Compound & Symmetry & experiment & Functional & Shear modulus [GPa] & Young's modulus E [GPa] \\
\hline
2H-WSe2 & - & WSe2 (P63/mmc): Young's modulus 258.6 GPa (monolayer) & r2SCAN+D4 & 36 & 87 \\
Ru2NiTe6 & #147 & - & r2SCAN meta-GGA & 67 & 161 \\
ReScB4 & #55 & - & r2SCAN meta-GGA & 190 & 456 \\
Ti5Li3N8 & #166 & - & r2SCAN meta-GGA & 143 & 347 \\
LiPtCrO4 & P4122 & - & r2SCAN+U & 61 & 159 \\
AgRhScDy & #216 & - & DFT (PBEsol) & 26 & 72 \\
ZnCs2GeTe4 & #15 & - & r2SCAN+rVV10 & 7 & 20 \\
CsNaSn2Sb2 & P3m1 & - & r2SCAN+rVV10 & 15 & 38 \\
TiAlCs2O3N & #146 & - & r2SCAN meta-GGA & 36 & 91 \\
rock-salt HgSe & - & HgSe (F-43m): shear modulus 14.8 GPa (isotropic average of measured elastic constants) & r2SCAN meta-GGA & 17 & 48 \\
Ta4Cu2O11 & #15 & - & r2SCAN meta-GGA & 44 & 124 \\
InZnON & #29 & - & r2SCAN+rVV10 & 46 & 124 \\
SnCd5Li6Sb4 & #82 & - & r2SCAN+rVV10 & 17 & 45 \\
AlGaF6 & #155 & - & r2SCAN meta-GGA & 59 & 124 \\
Cd2GeTe2Se & #160 & - & r2SCAN+rVV10 & 17 & 44 \\
TaTi3S4 & #187 & - & r2SCAN meta-GGA & 113 & 275 \\
AuPO4 & #15 & - & r2SCAN meta-GGA & 19 & 47 \\
Fe3O2F4 & #136 & - & r2SCAN+U & 58 & 153 \\
RuZrTe & #216 & - & r2SCAN+rVV10 & 68 & 178 \\
BaNiTe2 & Cmcm & - & r2SCAN meta-GGA & 15 & 38 \\
1T-CoTe2 & - & - & r2SCAN+rVV10 & 25 & 65 \\
Ce2CdN2Se2 & P42/nmc & - & r2SCAN meta-GGA & 37 & 96 \\
Be2MgSi2 & #164 & - & r2SCAN+rVV10 & 33 & 86 \\
WOF4 & I4 & - & r2SCAN+rVV10 & 18 & 43 \\